Calculated properties

We ran r2SCAN on La$_2$AsF$_2$Cl [P4mm] and found that its elastic constant C33 is 109.1 GPa and its elastic constant C44 is 31.14 GPa.

When In$_3$PAs$_2$ [I$\bar{4}$m2] is calculated with r2SCAN+rVV10, the elastic constant C33 is 89.54 GPa, the elastic constant C44 is 40.33 GPa, the Poisson's ratio (Hill average) is 0.293, the Vickers hardness (empirical estimate) is 4.584 GPa, the longitudinal speed of sound in a polycrystal is 4.411 km/s and the transverse speed of sound in a polycrystal is 2.386 km/s.

When InAlB2N4 [R3m] is calculated with PBEsol, the elastic constant C33 is 616.1 GPa, the elastic constant C44 is 73.22 GPa and the Poisson's ratio (Hill average) is 0.394.

We ran PBEsol on CdZnS$_2$ [P3m1] and found that its elastic constant C33 is 127.6 GPa and its elastic constant C44 is 18.70 GPa.

We ran PBE on Sn$_2$Ge$_5$C [P3m1] and found that its elastic constant C33 is 145.7 GPa, its elastic constant C44 is 31.80 GPa, its Poisson's ratio (Hill average) is 0.232, its Vickers hardness (empirical estimate) is 5.719 GPa, its longitudinal speed of sound in a polycrystal is 4.523 km/s and its transverse speed of sound in a polycrystal is 2.671 km/s.

We ran LDA on MgSiN2 [R3m] and found that its elastic constant C33 is 369.9 GPa and its elastic constant C44 is 59.11 GPa.

We ran PBE on 4H-silicon carbide (starting from the P63mc structure) and found that its elastic constant C33 is 532.8 GPa, its elastic constant C44 is 157.8 GPa, its Poisson's ratio (Hill average) is 0.163, its Vickers hardness (empirical estimate) is 28.05 GPa, its longitudinal speed of sound in a polycrystal is 12.05 km/s and its transverse speed of sound in a polycrystal is 7.649 km/s. Measurements on it find a C33 of 565 GPa (hexagonal (4H, 6H), single crystal, one value given for both 4H and 6H), a C44 of 169 GPa (hexagonal (4H, 6H), single crystal, one value given for both 4H and 6H), a Poisson's ratio of 0.14 (4H, single crystal, 298 K), a Knoop hardness of 23.9 GPa (4-layer polytype, ceramic, 300 g load, mixed 4H/6H, powder with 0.98 wt% O, 3.12 g/cm3) and a longitudinal speed of sound of 13.5 km/s (4H). Measurements on SiC (phase not stated) find a transverse speed of sound of 7.5 km/s (ceramic, 298 K, hot-pressed).

When ReSSe [P$\bar{6}$m2] is calculated with PBE+D3(BJ), the elastic constant C33 is 72.21 GPa and the elastic constant C44 is 26.02 GPa.

We ran PBE on trigonal selenium [P3$_2$21] and found that its elastic constant C33 is 70.62 GPa, its elastic constant C44 is 11.78 GPa and its Poisson's ratio (Hill average) is 0.224. Measurements on Se (P3221) find a C33 of 74.1 GPa, a C44 of 18.3 GPa (at room temperature, on a single crystal) and a Poisson's ratio of 0.27 (trigonal, isotropic value calculated from elastic data).

When BST50 [P4/mmm] (using the BaCaTi$_2$O$_6$ cell parameters) is calculated with PBEsol, the elastic constant C33 is 362.6 GPa, the elastic constant C44 is 116.8 GPa, the Poisson's ratio (Hill average) is 0.247, the longitudinal speed of sound in a polycrystal is 7.879 km/s, the transverse speed of sound in a polycrystal is 4.564 km/s and the elastic Debye temperature is 658.7 K.

When GaSc$_3$N$_4$ [P4/mmm] is calculated with PBE, the elastic constant C33 is 345.4 GPa, the elastic constant C44 is 153.4 GPa, the Poisson's ratio (Hill average) is 0.211, the longitudinal speed of sound in a polycrystal is 8.885 km/s, the transverse speed of sound in a polycrystal is 5.376 km/s and the elastic Debye temperature is 791.1 K.

When NbSeTe [P6$_3$mc] is calculated with rev-vdW-DF2, the elastic constant C33 is 56.09 GPa, the elastic constant C44 is 7.34 GPa and the Poisson's ratio (Hill average) is 0.285.